Computed values

Formula; Symmetry; Functional; Volume [Å³/atom]; experiment
SrRh5P2; Immm; PET-OMat-S (machine-learned potential); 16.1; -
Ni3Ti-type TiPt3; -; r²SCAN+D3(BJ)-ATM+SOC; 15.0; TiPt3 (P-3m1): volume 14.61 Å³/atom (diffraction)
FeCo3N4; P-43m; PET-OMat-S (machine-learned potential); 9.5; -
Ga4AsP2Bi; P-42m; HSEsol; 22.9; -